Simulation summary

Bi2 Fe1 Gd6 [P-62m, hexagonal] | r²SCAN | volume per atom 29 A^3/atom; vs experiment: volume 28.56 Å³/atom (290 K, diffraction)